DFT-r2SCAN predicts that Na2CdSnBr6 in R3 (remark: without LO-TO splitting) has a highest Γ-point phonon frequency of 155 1/cm. DFT-r2SCAN gives Cd4MgZnSe5Te in Cm (-1% biaxial strain in the (001) plane) (remark: without LO-TO splitting) a highest Γ-point phonon frequency of 300 1/cm. DFT-r2SCAN gives AlAs in P4_2/mnm (remark: without LO-TO splitting) a highest Γ-point phonon frequency of 379 1/cm. As measured, AlAs (zinc blende, F-43m) has a highest zone-centre phonon of 363 cm⁻¹ (Raman). DFT (LDA) gives ordered Rb0.5Cs0.5ScSe2 in P-6m2 (remark: without LO-TO splitting) a highest Γ-point phonon frequency of 294 1/cm. PET-OMAD-S (machine-learned potential) predicts that Ca3Al2Se6 in R3 (remark: without LO-TO splitting) has a highest Γ-point phonon frequency of 403 1/cm. DFT-HSE06 predicts that AcCuTeO6 in P312 (remark: without LO-TO splitting) has a highest Γ-point phonon frequency of 731 1/cm. DFT-r2SCAN gives Rb4SSe in P4/mmm (+1% biaxial strain in the (001) plane, other dimensions held) (remark: without LO-TO splitting) a highest Γ-point phonon frequency of 153 1/cm. DFT-PBEsol gives Ti2MoPd3Ge3 in Amm2 (remark: without LO-TO splitting) a highest Γ-point phonon frequency of 272 1/cm. DFT-PBEsol gives ordered In0.4Al0.6As0.6P0.4 in R3m (remark: without LO-TO splitting) a highest Γ-point phonon frequency of 441 1/cm. PET-MAD-S 1.6 (machine-learned potential) gives ordered ZnSnAs1.5Sb0.5 in C2 (-0.8% biaxial strain in the (001) plane) (remark: without LO-TO splitting) a highest Γ-point phonon frequency of 236 1/cm. DFT-PBEsol predicts that Y2ScRh3 in P4/mmm (remark: without LO-TO splitting) has a highest Γ-point phonon frequency of 268 1/cm. DFT-HSE06 predicts that TiTa2Cr in P4/mmm (remark: without LO-TO splitting) has a highest Γ-point phonon frequency of 253 1/cm. MACE-MPA-0 (machine-learned potential) predicts that NaRuPb2O6 in R3 (remark: without LO-TO splitting) has a highest Γ-point phonon frequency of 528 1/cm. DFT-PBEsol predicts that SiO2 in C2 (+1.5% uniaxial strain along [100], other dimensions held) (remark: without LO-TO splitting) has a highest Γ-point phonon frequency of 1165 1/cm. As measured, unstrained SiO2 (P42/mnm) has a highest zone-centre phonon of 966.2 cm⁻¹ (Raman). DFT (LDA) predicts that Cu2HgPbSe4 in I-42m (remark: without LO-TO splitting) has a highest Γ-point phonon frequency of 211 1/cm. DFT-r2SCAN gives KAl2F7 in Cmmm (remark: without LO-TO splitting) a highest Γ-point phonon frequency of 637 1/cm. MACE-MPA-0 (machine-learned potential) gives LiPd2H in Fd-3m (remark: without LO-TO splitting) a highest Γ-point phonon frequency of 1256 1/cm. rVV10 gives ordered PtTeS0.25Se0.75 in Cm (remark: without LO-TO splitting) a highest Γ-point phonon frequency of 262 1/cm. DFT-PBEsol gives ordered ZnS0.75Se0.125Te0.125 in R3m (remark: without LO-TO splitting) a highest Γ-point phonon frequency of 331 1/cm. rVV10 gives ordered Hf0.5Ti0.5SeTe in Pm (remark: without LO-TO splitting) a highest Γ-point phonon frequency of 251 1/cm. DFT-PBEsol gives BiCuO2 in P63/mmc (remark: without LO-TO splitting) a highest Γ-point phonon frequency of 688 1/cm. HISS+SOC predicts that PoO2 in Fm-3m (+3% biaxial strain in the (001) plane) (remark: without LO-TO splitting) has a highest Γ-point phonon frequency of 493 1/cm. DFT-r2SCAN predicts that CuPt-ordered GaAs0.5Sb0.5 (remark: without LO-TO splitting) has a highest Γ-point phonon frequency of 252 1/cm. DFT-r2SCAN predicts that MnOsAl in P4/nmm (remark: without LO-TO splitting) has a highest Γ-point phonon frequency of 392 1/cm.